First-principles data

Within MACE-MPA-0 (machine-learned potential), InAuAs2 in #12 is found to have a volume of 23 Å³ per atom. Within DFT (r2SCAN), LaYBi in #129 is found to have a volume of 33 Å³ per atom. Within DFT-LDA, Co3Sn4 in #166 is found to have a volume of 17 Å³ per atom. Within DFT-LDA, NbTe2 in #8 is found to have a volume of 25 Å³ per atom. In experiments on NbTe2 (C2/m), the volume is 26.20 Å³/atom (diffraction). Within DFT (PBEsol), Co2C in #58 is found to have a volume of 9 Å³ per atom. Experimentally, it has a volume of 9.38 Å³/atom (diffraction). Ba2AuCu in #225 was studied in PET-OMAD-S (machine-learned potential), where its volume equals 29 Å³ per atom. Within HISS, LaWN2 in C2/m is found to have a volume of 14 Å³ per atom. Within DFT (PBEsol), InCrO2 in #166 is found to have a volume of 13 Å³ per atom. Within DFT (r2SCAN), Nb2VMo in #216 is found to have a volume of 16 Å³ per atom. La2PdPtGa4Al8 in #139 was studied in PBEsol+SOC, where its volume equals 19 Å³ per atom. Within DFT (r2SCAN), B2 RhAl in Pm-3m is found to have a volume of 13 Å³ per atom. Within r²SCAN+rVV10, FePd4 in #87 is found to have a volume of 14 Å³ per atom.